Computed values

barium yttrium oxide [#59] was studied in HSE, where its theoretical energy band gap equals 5.1 eV.
Within r2SCAN+U, barium indate [#62] is found to have a theoretical energy band gap of 1.4 eV. Measurements on Ba2In2O5 (Ima2) find an optical gap of 2.94 eV (at an unstated temperature, by diffuse reflectance spectroscopy, on a polycrystal).
Ca3InAs3 [Pnma] was studied in r2SCAN+rVV10, where its elastic shear modulus equals 31 GPa and its Young's modulus of elasticity equals 78 GPa.
Within r2SCAN+rVV10, dihafnium sulfide [#194] is found to have an E_form of -1.2 eV per atom.